Calculated properties

DFT-PBE gives Cu3Au-type Pt3In a bulk modulus B0 of 197 GPa. PET-MAD-S 1.6 (machine-learned potential) predicts that orthorhombic Ga5AlSb6 (C222) has a bulk modulus B0 of 49 GPa. PET-OMAD-S (machine-learned potential) predicts that hexagonal ordered Hg0.5Zn0.5S (P63mc) has a bulk modulus B0 of 65 GPa. PW91 gives tetragonal Ta2Cu (P4/mmm) a bulk modulus B0 of 175 GPa. PET-OMat-S (machine-learned potential) gives monoclinic ZrNb7N8 (P2/m) a bulk modulus B0 of 277 GPa. DFT-PBE gives rocksalt hafnium nitride (Fm-3m) a bulk modulus B0 of 272 GPa. Measurements on it find a bulk modulus of 260 GPa. DFT (LDA) gives monoclinic SnPbSSe (Pm) a bulk modulus B0 of 41 GPa. GFN1-xTB (tight binding) gives orthorhombic Al4Ga2PNAs4 (C222) a bulk modulus B0 of 67 GPa. DFT-PBE predicts that cubic hafnium silicate (F-43m) has a bulk modulus B0 of 106 GPa. SevenNet-0 (machine-learned potential) gives BaSrHfSnO6 (P4/nmm) a bulk modulus B0 of 151 GPa. DFT-PBE predicts that alpha-tungsten trioxide (P4/nmm) has a bulk modulus B0 of 156 GPa. Experimentally, WO3 (P21/c) has a bulk modulus of 27 GPa. DFT-PBE gives zincblende aluminum phosphide (F-43m) (lattice parameters set to GaP values) a bulk modulus B0 of 77 GPa. In the lab, unstrained AlP (F-43m) shows a bulk modulus of 95 GPa. PET-OMat-S (machine-learned potential) gives tetragonal Fe2PtNi2 (I4mm) a bulk modulus B0 of 190 GPa. DFT-PBEsol predicts that tetragonal Ga2Al2SbAs3 (P-4m2) has a bulk modulus B0 of 65 GPa. DFT-PBE predicts that monoclinic CdHg5Te6 (Pm) has a bulk modulus B0 of 34 GPa. SevenNet-0+D3(BJ) (machine-learned potential) predicts that Mg2GeSiO6 (R3) has a bulk modulus B0 of 179 GPa. MACE-MPA-0 (machine-learned potential) predicts that monoclinic HfVO4 (Pc) has a bulk modulus B0 of 191 GPa. PET-OMat-S (machine-learned potential) gives orthorhombic TiNbRu4NiAl3 (Amm2) a bulk modulus B0 of 195 GPa. MACE-MPA-0 (machine-learned potential) predicts that monoclinic Al2HgSn (Cm) (remark: doubtful) has a bulk modulus B0 of 55 GPa. PET-OMat-S (machine-learned potential) predicts that Fe3CoB4 (Pc) has a bulk modulus B0 of 253 GPa. DFT (r2SCAN) gives orthorhombic TiZrGe (Cmcm) a bulk modulus B0 of 129 GPa. DFT-PBEsol predicts that B2 CoTi (Pm-3m) has a bulk modulus B0 of 181 GPa. In experiments on it, the bulk modulus is 154 GPa. MACE-MPA-0 (machine-learned potential) gives trigonal YCu2InO4 (P-3m1) a bulk modulus B0 of 113 GPa. DFT-PBEsol gives SrScC4 (C2/m) a bulk modulus B0 of 88 GPa. MACE-MPA-0 (machine-learned potential) predicts that BiTiO3 (R3m) has a bulk modulus B0 of 107 GPa. PET-MAD-S 1.6 (machine-learned potential) predicts that GeTiO4 (Cmmm) has a bulk modulus B0 of 227 GPa. MACE-MPA-0+D3(BJ) (machine-learned potential) gives rhombohedral BiScSTe2 (R3m) a bulk modulus B0 of 36 GPa. AM05 predicts that rutile tin dioxide (P42/mnm) has a bulk modulus B0 of 175 GPa. Measurements on SnO2 (P42/mnm) find a bulk modulus of 203 GPa (polycrystal, ultrasonic). MACE-MPA-0 (machine-learned potential) predicts that Co2Ni2Cu4Al7 (P3m1) has a bulk modulus B0 of 121 GPa. PET-OMat-S (machine-learned potential) predicts that SiSn (C2/m) has a bulk modulus B0 of 53 GPa. PET-MAD-S 1.6 (machine-learned potential) gives TaNbN2 (P-6) a bulk modulus B0 of 265 GPa. SevenNet-0 (machine-learned potential) predicts that Al6N5As (P3m1) (remark: doubtful: it relaxed to a cell whose proportions differ from the given one's by over 8%) has a bulk modulus B0 of 154 GPa.